Calculations on PtAg2Sn4 [#12] with vdW-DF-cx yield a computed band gap of 0.00 eV.
Calculations on CsSbN2 [#227] with DFT (PBEsol) yield a computed band gap of 0.00 eV.
Calculations on TiCr2S6 [C2/m] (-0.75% uniaxial strain along [010]) with hybrid DFT (HSE06) yield a computed band gap of 0.00 eV.
When BaTiO3 (P4mm) is measured, the band gap is 3.2 eV. With AM05, we obtain for tetragonal perovskite barium titanate a computed band gap of 1.76 eV.